DFT results

1. BaSrGa4O8 [P-31m]: HSE06 hybrid DFT calculated largest gap near E_F 4.584 eV, calculated energy of the lowest unoccupied state relative to the highest occupied state 4.584 eV
2. tetragonal SnMg2SiN4 [I-4], Al dopant on a Si site, -1.5% biaxial strain in the (001) plane, 1/4 doping: AM05 calculated largest gap near E_F 2.176 eV, calculated energy of the lowest unoccupied state relative to the highest occupied state 0.000 eV
3. rhombohedral In2YRbI6 [R3], neutral interstitial Y, supercell size: 30 atoms: HSE06 hybrid DFT calculated largest gap near E_F 1.157 eV, calculated energy of the lowest unoccupied state relative to the highest occupied state 0.799 eV, net spin magnetic moment per cell 1 μ_B, largest atomic spin magnetic moment 0.300 μ_B
4. tetragonal Zr3GeO8 [I-42m], Pt dopant on a Ge site, 1-in-4 replacement: DFT (PBEsol) calculated largest gap near E_F 1.784 eV, calculated energy of the lowest unoccupied state relative to the highest occupied state 1.784 eV
5. Ga3AlB3N7 [R3m]: HSE06 hybrid DFT calculated largest gap near E_F 3.977 eV, calculated energy of the lowest unoccupied state relative to the highest occupied state 3.977 eV
6. monoclinic Ga4PAs3 [Cm]: HSE06 hybrid DFT calculated largest gap near E_F 1.613 eV, calculated energy of the lowest unoccupied state relative to the highest occupied state 1.613 eV; vs observed: Ga4PAs3 (alloy, F-43m): band gap = 1.72 eV (film, photoluminescence)
7. rhombohedral ZnCd5Te6 [R3], Sb dopant on a Te site (site 3 of 4), 1-in-12 replacement: PBEsol+D3(BJ) (remark: doubtful) calculated largest gap near E_F 0.526 eV
8. hexagonal Bi2Si3O9 [P6_3/m], Ta dopant on a Bi site, 1-in-4 replacement: HSE06 hybrid DFT calculated largest gap near E_F 3.205 eV, calculated energy of the lowest unoccupied state relative to the highest occupied state 3.205 eV
9. trigonal GaYN2 [P3m1], Ti dopant on an Y site, 1-in-9 replacement: BEEF-vdW calculated largest gap near E_F 0.952 eV, calculated energy of the lowest unoccupied state relative to the highest occupied state 0.000 eV
10. In2Al3P3As2 [Cm], Sn substituting for P (next to 4 Al), 11.1% Sn: DFT-LDA calculated largest gap near E_F 0.878 eV, calculated energy of the lowest unoccupied state relative to the highest occupied state 0.000 eV
11. 3R-GaSe: DD-RSH-CAM calculated largest gap near E_F 2.129 eV, calculated energy of the lowest unoccupied state relative to the highest occupied state 2.129 eV; vs observed: band gap = 2.0 eV
12. monoclinic AgNCO [P2_1/m]: GW (G0W0@r²SCAN) calculated largest gap near E_F 3.740 eV, calculated energy of the lowest unoccupied state relative to the highest occupied state 3.740 eV
13. mullite-type Fe4Bi2O9, N dopant on an O site (site 3 of 4), 1-in-18 replacement: r²SCAN+rVV10 (remark: not the ground state) calculated largest gap near E_F 0.374 eV, calculated energy of the lowest unoccupied state relative to the highest occupied state 0.374 eV; vs observed: undoped Fe4Bi2O9 (Pbam): band gap = 2.1 eV (approximate value)
14. half-Heusler PtTiGe, Bi dopant on a Pt site, 12.5% Bi substitution: DFT-LDA (remark: doubtful: the moment doesn't fit the electron count, so bands are partly filled on this k-mesh) calculated largest gap near E_F 0.261 eV, calculated energy of the lowest unoccupied state relative to the highest occupied state 0.000 eV
15. monoclinic Pb2UTeO8 [P2_1/c], neutral vacancy on the Pb sublattice, supercell size: 24 atoms: B3PW91 calculated largest gap near E_F 2.047 eV, calculated energy of the lowest unoccupied state relative to the highest occupied state 2.047 eV
16. orthorhombic In2MoSbO8 [Cmmm], neutral vacancy on the O sublattice (next to 1 In, 1 Mo and 1 Sb), supercell size: 24 atoms: B3PW91 (remark: not the ground state) calculated largest gap near E_F 1.964 eV, calculated energy of the lowest unoccupied state relative to the highest occupied state 1.964 eV, net spin magnetic moment per cell 2 μ_B, largest atomic spin magnetic moment 0.835 μ_B
17. triclinic FrBrCl3 [P1]: HLE17 calculated largest gap near E_F 2.636 eV, calculated energy of the lowest unoccupied state relative to the highest occupied state 2.636 eV
18. Y2ScN3 [P-3m1], La substituting for Y, 1 in 18: CAM-B3LYP calculated largest gap near E_F 3.783 eV, calculated energy of the lowest unoccupied state relative to the highest occupied state 3.783 eV
19. NaNb3O8 [Ibam], W substituting for Nb (8-fold site), 1 in 6: DD-PBE0 calculated largest gap near E_F 2.607 eV, calculated energy of the lowest unoccupied state relative to the highest occupied state 1.284 eV, net spin magnetic moment per cell 1 μ_B, largest atomic spin magnetic moment 0.515 μ_B
20. Sn4GeS5Se5, neutral Se antisite on the S site (site 4 of 5) in a sheet, supercell size: 30 atoms: HSE06 hybrid DFT calculated largest gap near E_F 1.401 eV, calculated energy of the lowest unoccupied state relative to the highest occupied state 1.401 eV
21. ilmenite-type ZnGeO3, Te dopant on a Ge site, 1-in-8 replacement: DFT (PBEsol) calculated largest gap near E_F 1.298 eV, calculated energy of the lowest unoccupied state relative to the highest occupied state 1.298 eV
22. monoclinic VNa3Br6 [C2], neutral vacancy on the Br sublattice (site 2 of 3), supercell size: 30 atoms: HSE06 hybrid DFT (remark: doubtful) calculated largest gap near E_F 1.634 eV
23. monoclinic Al2GaP2As [Cm], neutral vacancy on the P sublattice (next to 2 Al and 2 Ga), supercell size: 36 atoms: DD-RSH-CAM calculated largest gap near E_F 1.278 eV, calculated energy of the lowest unoccupied state relative to the highest occupied state 0.000 eV
24. HgZn7Se8 [Pm], neutral Se vacancy (site 5 of 8), 32-atom cell: evGW@r²SCAN calculated largest gap near E_F 1.963 eV, calculated energy of the lowest unoccupied state relative to the highest occupied state 1.963 eV